## rhombohedral AlCo [R-3m]
GGA-PBE results
electronic DOS in a window of about ±0.2 eV centered on the Fermi energy: 0.880 states/eV per atom
average band velocity magnitude at E<sub>F</sub>: 3.515 10⁵ m/s
spin polarization near E<sub>F</sub>: -27.25 %
maximum local spin moment: 0.654 μ_B

## TaNbO5 [Pmm2]
PBE0@PBE results
theoretical minimum direct band gap: 5.225 eV

## monoclinic Ni<sub>5</sub>Au<sub>2</sub> [C2/m]
GGA-PBEsol results
magnetic moment per atom: 0.40 μB per atom

## calcite-type GaBO3 [R-3c], +2.4% biaxial strain in the (0001) plane
PET-MAD-S 1.6 (machine-learned potential) results
total energy per atom referenced to zero strain: 15.10 meV atom⁻¹
mean in-plane normal stress in the tension-positive convention: 11.35 GPa

## monoclinic Al<sub>6</sub>Se<sub>7</sub> [P2<sub>1</sub>/m]
AM05 results
theoretical E<sub>gap</sub>: 0.00 eV

## NaLiTa2O4 [P-3m1]
GGA-PBE results
atomic volume: 10.5 Å3/atom

## InGaSb2 [P3m1], +2% biaxial strain in the (0001) plane, other dimensions held
GGA-PBEsol results
theoretical E<sub>gap</sub>: 0.00 eV
measured: unstrained Ga0.5In0.5Sb (alloy, F-43m): band gap 0.43 eV

## palladosilicide (Pd<sub>2</sub>Si), ε_[1-100] = +1.2%, uniaxial
GGA-PBEsol results
atomic volume: 13.9 Å3/atom
measured: unstrained Pd2Si (P-62m): volume 13.94 Å³/atom (diffraction)

## La2Ti2O5S [P4/mmm]
MACE-MPA-0 (machine-learned potential) results
bulk elastic modulus: 142 GPa

## cubic YB<sub>6</sub> [Pm-3m]
GGA-PBEsol results
remark: without LO-TO splitting
highest Γ-point phonon frequency: 1370 cm⁻¹

## monoclinic Co<sub>3</sub>PdSi<sub>8</sub> [C2/m]
GGA-PBEsol results
atomic volume: 13.2 Å3/atom

## fluorite TiO2 [Fm-3m]
HSE06+SOC results
theoretical minimum direct band gap: 3.374 eV
measured: TiO2 (anatase, I41/amd): smallest direct gap 3.5 eV

## orthorhombic TiSi [Cmmm]
WC results
lowest optical-branch frequency at the BZ center (negative for an imaginary mode): 134.6 cm⁻¹

## HfZrSi2O8 [I-4m2]
SevenNet-0+D3(BJ) (machine-learned potential) results
ΔH<sub>f</sub>: -3.24 eV atom⁻¹

## TlAl2CAs [P4mm], +2% biaxial strain in the (001) plane
revTPSS results
total energy per atom referenced to zero strain: 5.965 meV atom⁻¹
mean in-plane normal stress in the tension-positive convention: 2.310 GPa

## rhombohedral NaLiZrMoO<sub>6</sub> [R3]
GGA-PBE results
remark: doubtful: it includes the strain energy of another functional's geometry
ΔH<sub>f</sub>: -2.39 eV atom⁻¹

## hexagonal BP [P6<sub>3</sub>/mmc]
GFN1-xTB (tight binding) results
bulk elastic modulus: 76 GPa
measured: BP (zinc blende, F-43m): bulk modulus 173 GPa (elastic measurements)

## cubic NiCu<sub>2</sub> [Fm-3m]
GGA-PBEsol results
atomic volume: 13.0 Å3/atom

## tetragonal La<sub>6</sub>ZnAlC<sub>2</sub> [P4/mmm]
GGA-PBE results
remark: doubtful: it includes the strain energy of another functional's geometry
ΔH<sub>f</sub>: -0.16 eV atom⁻¹

## monoclinic Ca<sub>2</sub>GaVO<sub>6</sub> [P2<sub>1</sub>/c], constrained to the Ca<sub>2</sub>InVO<sub>6</sub> lattice
GGA-PBE results
remark: doubtful
CBM effective mass: 0.84 m0

## NaSbO2 [P4mm], -2% biaxial strain in the (110) plane
AM05 results
theoretical minimum direct band gap: 1.296 eV

## orthorhombic NiSi [Pnma], (001) in-plane biaxial strain of +0.8%
GGA-PBEsol results
unit-cell edge length a: 5.158 Å
unit cell dimension b: 3.379 Å
lattice parameter c: 5.461 Å
D<sub>calc</sub>: 6.056 g/cm³
average distance from each atom to its closest neighbor: 2.271 Å
min. Si–1NN distance: 2.271 Å
measured: NiSi (orthorhombic Pnma): a = 5.186, b = 3.331 Å (Pnma setting, powder XRD, on the paper's own axes); unstrained NiSi (B31 (MnP type), Pnma): density 5.86 g/cm³

## monoclinic Sn<sub>3</sub>CO<sub>8</sub> [C2]
GGA-PBEsol results
mean distance between the tin site and the 4 closest atoms: 2.053 Å

## monoclinic AlGa<sub>3</sub>O<sub>6</sub> [Cm], (010) in-plane biaxial strain of +1%
PBE0@PBE results
theoretical minimum direct band gap: 5.135 eV
measured: Al0.5Ga1.5O3 (alloy, monoclinic beta, C2/m): band gap 5.15 eV (film, XPS energy loss onset)

## tetragonal SnGeS<sub>2</sub> [P4/mmm]
LDA results
ΔH<sub>f</sub>: -0.40 eV atom⁻¹

## TiSi2O6 [C2], on the lattice of Si2GeO6
RPBE results
remark: doubtful
hole eff. mass (directional harmonic avg.): 2.232 m0

## monoclinic GeSi<sub>2</sub> [C2/m], ε_[100] = -1.5%, uniaxial
Tersoff (force field) results
atomic volume: 20.7 Å3/atom

## tetragonal InBN<sub>2</sub> [P-4m2]
PET-OMat-S+D3(BJ) (machine-learned potential) results
atomic volume: 10.0 Å3/atom

## hexagonal Cd<sub>3</sub>SeTe<sub>2</sub> [P6<sub>3</sub>mc]
PBE0@PBE results
theoretical minimum direct band gap: 1.605 eV

## AuCuHgI4 [P222]
GGA-PBE results
CBM effective mass: 0.15 m0

## rhombohedral ScVAs<sub>2</sub> [R-3m], (0001) in-plane biaxial strain of +1.6%
PET-OMat-S (machine-learned potential) results
total energy per atom referenced to zero strain: 3.109 meV atom⁻¹
mean in-plane normal stress in the tension-positive convention: 1.666 GPa

## orthorhombic Eu<sub>2</sub>CoC<sub>4</sub> [Ibam]
PBE+U results
maximum local spin moment: 6.680 μ_B